First-principles data

We ran GGA-PBE on AuCaSb (No. 216) and found that its magnetic moment is 0.00 μB per atom.
When Pd2SmP2 (No. 139) is calculated with the free ion's multiplets, the free f ion's effective moment at 300 K is 1.6 μB.
When Mg4CdZnN4 (P4/mmm) is calculated with DD-r²SCANH with spin-orbit coupling, the calculated band gap is 3.08 eV.
When Al2IrLa (No. 63) is calculated with r2SCAN meta-GGA, the magnetic moment is 0.00 μB per atom.
We ran r²SCAN+rVV10 on CrRbCl3 (No. 221) and found that its largest atomic moment is 3.52 μB, its magnetisation is 0.39 T, its size of the spin polarisation at Fermi level is 100 % and its lead of parallel spins over the best other order is 59.2 meV per magnetic atom.
When Pt3IrEu4 (No. 25) is calculated with r2SCAN meta-GGA, the formation energy is -0.85 eV per atom.
When ZrMnFeRh5 (P4/mmm) is calculated with r2SCAN meta-GGA, the density is 10.36 g/cm³, the energy above competing phases is 76 meV/atom, the cohesive energy is 5.57 eV/atom and the states at Fermi level is 0.87 per eV per atom.
We ran HSE06 hybrid DFT on LuHfO2N (P3m1) and found that its volume is 12.3 Å³ per atom.
We ran r2SCAN meta-GGA on TmCuAl (P-62m) and found that its density is 7.91 g/cm³, its energy above competing phases is -69 meV/atom and its states at Fermi level is 0.56 per eV per atom.
We ran r2SCAN meta-GGA on PdBa2F6 (No. 64) and found that its volume is 18.2 Å³ per atom. Experiment gives it a volume of 18.02 Å³/atom (diffraction).
When VLiF3 (No. 182) is calculated with r²SCAN+U, the density is 3.65 g/cm³.
We ran r²SCAN+U on 6H-strontium manganite and found that its largest atomic moment is 2.51 μB, its magnetisation is 0.00 T and its lead of parallel spins over the best other order is -66 meV per magnetic atom. Experiment gives SrMnO3 (cubic, Pm-3m) an ordered moment of 2.6 μB (for Mn, 77 K).
When Cs2Co2O5 (C2/m) is calculated with r²SCAN+U, the calculated least direct gap is 1.28 eV.
When MnNaKO2 (No. 66) is calculated with PBEsol+DMFT at 600 K, paramagnetic, the largest instantaneous local moment along one axis by DMFT is 4.79 μB, the paramagnet's largest lasting local moment along one axis by DMFT is 4.8 μB and the gap of the paramagnet by DMFT is 2.4 eV.
When VFeF6 (No. 225) is calculated with r²SCAN+U, the calculated band gap is 0.83 eV.
We ran r²SCAN+rVV10 on TiBaTe3 (No. 62) and found that its density is 5.99 g/cm³, its energy above competing phases is 40 meV/atom, its cohesive energy is 4.23 eV/atom and its states at Fermi level is 0.139 per eV per atom.
When K2NiF4-type MgRb2F4 is calculated with r2SCAN meta-GGA, the magnetic moment is 0.00 μB per atom.
When potassium thioantimonite (No. 161) is calculated with r2SCAN meta-GGA, the magnetic moment is 0.00 μB per atom.
When MoVC2 (No. 194) is calculated with r2SCAN meta-GGA, the largest atomic moment is 0.63 μB, the magnetisation is 0.00 T, the size of the spin polarisation at Fermi level is 0.0 % and the lead of parallel spins over the best other order is -13 meV per magnetic atom.
We ran r²SCAN+U on Mn4CaO5 (No. 82) and found that its magnetic moment is 0.00 μB per atom.
When Cr3NaRb4F12 (No. 109) is calculated with r²SCAN+U, the density is 4.14 g/cm³ and the energy above competing phases is 22 meV/atom.
We ran r2SCAN meta-GGA on ScLaGe (No. 62) and found that its volume is 25.9 Å³ per atom.
We ran r2SCAN meta-GGA on NaBa2NbO4(O2) (Amm2) and found that its formation energy is -2.58 eV per atom.
When Pt4GdRb (No. 216) is calculated with r2SCAN meta-GGA, the largest atomic moment is 7.10 μB, the magnetisation is 0.73 T, the size of the spin polarisation at Fermi level is 31 % and the lead of parallel spins over the best other order is 15 meV per magnetic atom.